Computed values

Experiment gives unstrained BiFeO3 (R3c) an ordered moment of 3.75 μB (for Fe). Within DFT (PBE), R-phase BFO (-4.5% biaxial strain parallel to (0001)) (remark: not the ground state) is found to have a DOS near EF (about ±0.2 eV) of 0.573 states/eV per atom, a degree of spin polarisation around EF of -62.57 %, a largest local magnetic moment (spin contribution) of 2.873 Bohr magnetons and a direction-averaged in-plane stress σip (positive for tension) of -11.22 GPa.

Sr2HfTaO6 (P4/mmm) was studied in DFT (PBE), where its DOS near EF (about ±0.2 eV) equals 0.209 states/eV per atom.

Lu₃Sc₅Se (P6̄2m, no. 189) was studied in DFT (r2SCAN), where its DOS near EF (about ±0.2 eV) equals 1.042 states/eV per atom.

Experimentally, MnAu (phase not stated) has an ordered moment of 4.6 μB (for Mn, neutron diffraction). MnAu (Pm3̄m, no. 221) was studied in LAK (remark: not the ground state), where its DOS near EF (about ±0.2 eV) equals 0.396 states/eV per atom, its mean Fermi velocity ⟨vF⟩ equals 10.13 10⁵ m/s, its degree of spin polarisation around EF equals -29.25 % and its largest local magnetic moment (spin contribution) equals 4.269 Bohr magnetons.

As measured, Ni3Fe (Pm-3m) has an ordered moment of 2.75 μB (for Fe, neutron diffraction). Ni3Fe (R-3m) was studied in WC, where its DOS near EF (about ±0.2 eV) equals 1.159 states/eV per atom, its mean Fermi velocity ⟨vF⟩ equals 2.777 10⁵ m/s, its degree of spin polarisation around EF equals -69.03 % and its largest local magnetic moment (spin contribution) equals 2.507 Bohr magnetons.

WC-type niobium mononitride (P6̄m2, no. 187) was studied in LDA+SOC, where its DOS near EF (about ±0.2 eV) equals 0.120 states/eV per atom.

Within DFT (PBE), SmB₅P (P4mm, no. 99) is found to have a DOS near EF (about ±0.2 eV) of 1.082 states/eV per atom, a degree of spin polarisation around EF of 76.46 % and a largest local magnetic moment (spin contribution) of 5.515 Bohr magnetons.

TaZrSi₂ (Pmc2₁, no. 26) was studied in DFT (PBEsol), where its DOS near EF (about ±0.2 eV) equals 0.426 states/eV per atom.